Calculated properties

| Compound | Symmetry | Case | Functional | Remark | Result | observed |
|---|---|---|---|---|---|---|
| AlCu₉ | Pbcm | - | DFT (r2SCAN) | - | bulk modulus 152 GPa | - |
| Al₄Ca₃Li₄N₈Sr | P1 | - | DD-r²SCANH with spin-orbit coupling | - | offset of the lowest direct gap above the band gap computed with DD-r²SCANH 0.04 eV | - |
| Sc₃Se₂Si | C2/c | - | hybrid DFT (HSE06) | - | computed energy band gap 0.00 eV | - |
| MgNi₃O₄ | P6₃mc | - | r²SCAN+U | - | volumetric mass density 5.90 g/cm3 | - |
| In₄MnN₄O | Cmc2₁ | - | r²SCAN+rVV10 | - | bulk modulus 137 GPa | - |
| MgCu4P2 | R-3m | - | DFT (r2SCAN) | - | volumetric mass density 5.91 g/cm3; energy above the lowest-energy combination of other phases 66 meV per atom; cohesive energy 3.64 eV/atom; density of states at the Fermi level 0.15 per eV per atom | - |
| NiP₆Rh(101̄) surface | C2/m | - | DFT (r2SCAN) | - | surface energy per unit area 1.07 J m⁻² | - |
| BaSrTiO4 | P212121 | no spin | DFT (r2SCAN) | - | formation enthalpy -3.31 eV/atom | BaSrTiO4 (phase not stated): formation enthalpy -2276.1 kJ/mol |
| CuGdSe₃Sr | Pnma | - | hybrid DFT (HSE06) | - | computed energy band gap 1.87 eV | - |
| AsS₂Te | P1 | - | DD-r²SCANH with spin-orbit coupling | - | offset of the lowest direct gap above the band gap computed with DD-r²SCANH 0.11 eV | - |
| RbWO3 | P63/mmc | - | r²SCAN+rVV10 | - | atomic volume 13.9 Å3/atom | - |
| Bi₄Rh₃(001) surface | C2/m | - | r²SCAN+rVV10 | - | surface energy per unit area 0.90 J m⁻² | - |
| CaGe₂InTe₄ | R3̄m | - | DFT (r2SCAN) | - | atomic volume 29.2 Å3/atom | - |
| Mg₂GeO₄ (magnesium orthogermanate) | P4₁22 | - | hybrid DFT (HSE06) | - | computed smallest direct band-gap energy Eg,dir 5.72 eV; computed energy gap including spin-orbit interaction 5.70 eV; volumetric mass density 4.28 g/cm3; energy above the lowest-energy combination of other phases 19 meV per atom | Mg2GeO4 (orthorhombic, Pnma): density 4.02 g/cm³; Mg2GeO4 (spinel, Fd-3m): optical gap 5.1 eV (film, spectroscopic ellipsometry) |
| BaCaSiO4 | P3 | - | an estimate of Ce³⁺'s light (PBEsol ΔSCF and a learned potential's force constants) | in a strongly distorted host | estimated Ce³⁺ Stokes shift 0.24 eV; estimated FWHM of each of the two Ce³⁺ emission bands at 300 K 203 meV | - |
| MnOs₂Ti | Fm3̄m | - | DFT (r2SCAN) | - | volumetric mass density 14.24 g/cm3; energy above the lowest-energy combination of other phases 114 meV per atom; cohesive energy 6.38 eV/atom; density of states at the Fermi level 0.57 per eV per atom | - |
| Ag15CuBe8Ge8O32 | C2 | - | hybrid DFT (HSE06) | - | total magnetic moment per atom 0.00 μB/atom | - |
| WRe16OsAs42 | Cm | (100) surface | RPBE | - | Ead of H using RPBE -0.23 eV | - |
| Be₈Cu₃Si | R3m | - | DFT (r2SCAN) | - | total magnetic moment per atom 0.00 μB/atom | - |
| CaCu₂Se₂(011̄1) surface | P3̄m1 | - | DFT (r2SCAN) | - | VBM depth below vacuum 4.09 eV | - |
| Cl₈Ga₃K | P2/c | - | r²SCAN+rVV10 | - | total magnetic moment per atom 0.00 μB/atom | - |
| Na₂O₇Si₂V | C2/c | element: Li | r²SCAN+U | - | Li insertion capacity 99 mAh/g | - |
| Cu3Ti3O8 | R-3m | - | DFT (r2SCAN) | - | bulk modulus 131 GPa | - |
| Hg₂O₇Ta₂ | Fd3̄m | - | r²SCANh | - | computed energy band gap 1.89 eV | band gap 1.8 eV (n-type electrode) |
| BiCs₄NbO₃Rb | Pnnm | - | r²SCAN+rVV10 | - | volumetric mass density 4.19 g/cm3; energy above the lowest-energy combination of other phases 90 meV per atom; cohesive energy 3.75 eV/atom; density of states at the Fermi level 0.11 per eV per atom | - |
| Ba₃Bi₂Se₆ | C2/m | - | r²SCAN+rVV10 | - | computed energy band gap 0.93 eV | - |
| Hf5Zr4Pt18 | F-43m | - | DFT (r2SCAN) | - | atomic volume 16.9 Å3/atom | - |
| CsHf₂N₅Sc₂ | R3̄m | - | DFT (r2SCAN) | - | shear modulus 98 GPa; Young's modulus (Y) 244 GPa | - |
| Cu₃Hf₃PbTa | I4/mmm | - | DFT (r2SCAN) | - | total magnetic moment per atom 0.00 μB/atom | - |
| As₈CaCo₃O₁₆ | P2/m | - | DFT (r2SCAN) | - | atomic volume 14.8 Å3/atom | - |
| SrCaHf2O6 | P21/m | - | evGW0 | - | computed energy band gap 6.94 eV | - |
| sapphire (aluminum oxide) | - | - | DFT (r2SCAN) | - | shear modulus 165 GPa; Young's modulus (Y) 407 GPa | shear modulus 150 GPa (α, long fibre, about 10 um diameter), Young's modulus 380 GPa (corundum, synthetic) |